1. B3 C1 Nb2 Zr4 (space group C2, monoclinic): LDA density of states within about 0.2 eV of the Fermi level 0.710 states/eV per atom
2. intermetallic HfTi3Zn2 (space group P4mm, tetragonal), on the lattice of HfTi3Cu2: LDA density of states within about 0.2 eV of the Fermi level 1.014 states/eV per atom
3. intermetallic TiNb2Ru3 (space group P4/mmm, tetragonal): LAK energy of formation -0.46 eV/atom
4. TaTiWMo (space group F-43m): PET-OMat-S (machine-learned potential) bulk modulus 198 GPa
5. intermetallic NbRh2Zn (space group I4/mmm, tetragonal): LDA (remark: doubtful: it includes the strain energy of another functional's geometry) energy of formation -0.53 eV/atom
6. KZnSO4F (space group C2/c): BEEF-vdW computed smallest direct gap 3.823 eV
7. O5 P1 Ta1 (space group P4/nmm, tetragonal): r²SCAN computed smallest direct gap 4.787 eV
8. RhPt5 (space group Cmmm), +3% biaxial strain in the (010) plane, other dimensions held: rMGGAC density of states within about 0.2 eV of the Fermi level 1.894 states/eV per atom
9. Au2 Ga2 S3 Se1 (space group C2, monoclinic): PET-OMAD-S (machine-learned potential) (remark: without LO-TO splitting) top optical phonon 340 cm-1
10. Y2N (yttrium nitride) (space group P-3m1, trigonal): optB88-vdW density of states within about 0.2 eV of the Fermi level 1.135 states/eV per atom, mean Fermi velocity 2.470 10⁵ m/s
11. intermetallic YTi2Al4 (space group I4/mmm, tetragonal): HSE (remark: doubtful: it includes the strain energy of another functional's geometry) energy of formation -0.48 eV/atom
12. InAu2AsS4 (space group P1), at 6 GPa: r²SCAN (remark: doubtful) mean electronic relative permittivity 11.60, long-wavelength refractive index (mean over directions) 3.406
13. S3 Se1 Si1 Zn2 (space group P1, triclinic): HSE energy of formation -0.80 eV/atom
14. Zr3PtCu2Al3 (space group P-62m): LDA volume 16.2 Å³/atom
15. Ca4 Cl1 I1 N2 (space group P-6m2, hexagonal): TPSSh computed band gap 3.14 eV
16. Sn5CdSe6 (space group C2/m): HSE computed smallest direct gap 0.403 eV
17. VNi6Bi (space group P4/mmm), -3% biaxial strain in the (001) plane: LDA computed band gap 0.00 eV
18. MoWS6 (molybdenum tungsten sulfide) (space group C2/m, monoclinic): r²SCAN (remark: doubtful: the cell and its end members may not have kept one structure) energy of mixing from MoS3 and WS3 in the Imma structure -1.266 meV/atom
19. Ag1 Cd1 Cu1 Pb1 Se4 (space group I-4, tetragonal): GGA-PBEsol elastic constant C33 62.76 GPa, elastic constant C44 20.82 GPa, Poisson's ratio (Hill average) 0.380, longitudinal speed of sound in a polycrystal 3.409 km/s, transverse speed of sound in a polycrystal 1.500 km/s, elastic Debye temperature 169.5 K
20. CsAgSe (cesium silver selenide) (space group P63/mmc, hexagonal): GGA-PBEsol (remark: doubtful: the gap is so narrow that the bands may be inverted) mean electron mass 0.05 m_e
21. YSc3In2N6 (space group P3m1), +3% biaxial strain in the (10-10) plane: PET-OMat-S (machine-learned potential) energy relative to the unstrained cell 24.40 meV/atom, mean in-plane stress, positive in tension 9.801 GPa
22. Al4 Ge1 Hf1 O10 (space group Amm2, orthorhombic), at 10 GPa: HSE lattice constant a 9.683 Å, lattice constant b 3.547 Å, lattice constant c 9.277 Å, density 5.410 g/cm³, mean distance to the nearest neighbour 1.825 Å, shortest distance from Al to its first shell of neighbours 1.771 Å
23. Hg2 Se1 Te1 (space group R3m, rhombohedral), +3% biaxial strain in the (11-20) plane: Stillinger-Weber (force field) energy relative to the unstrained cell 11.60 meV/atom, mean in-plane stress, positive in tension 1.941 GPa
24. Ag2InGaTe4 (space group I-42m): HSE computed band gap 0.61 eV; vs experiment: AgGa0.5In0.5Te2 (alloy, I-42d): band gap = 1.12 eV (film, 295 K, optical absorption edge)
25. Ag1 Ga1 O8 Se2 (space group C2/m, monoclinic): MACE-MPA-0 (machine-learned potential) shear modulus (Hill average) 15.02 GPa, Young's modulus (Hill average) 40.18 GPa, Poisson's ratio (Hill average) 0.338, longitudinal speed of sound in a polycrystal 3.797 km/s, transverse speed of sound in a polycrystal 1.879 km/s, elastic Debye temperature 254.2 K
26. ZrNiSb (space group P63mc): r²SCAN resistivity times mean free path, ρλ (along c) 11.21 10⁻¹⁶ Ω m²
27. Cd3AlGa2Sb3Te3 (space group Cm): HSE energy of formation -0.39 eV/atom
28. Li2BaSrAs2 (lithium barium strontium arsenide) (space group P-3m1, trigonal), on the lattice of Li2BaSrP2: r²SCAN mean distance to the nearest neighbour 2.805 Å, mean distance from the As site to its 3 nearest neighbours 2.565 Å
29. intermetallic CaYAgGa (space group F-43m, cubic): LDA (remark: doubtful: it includes the strain energy of another functional's geometry) energy of formation -0.44 eV/atom
30. NiTa (space group P4/nmm): r²SCAN energy of formation -0.24 eV/atom
31. intermetallic Ta8MnMo (space group P-1, triclinic), at 10 GPa: rev-vdW-DF2 density of states within about 0.2 eV of the Fermi level 0.872 states/eV per atom
32. Cd2Hg3Se5 (cadmium mercury selenide) (space group R3m, rhombohedral): LDA computed band gap 0.00 eV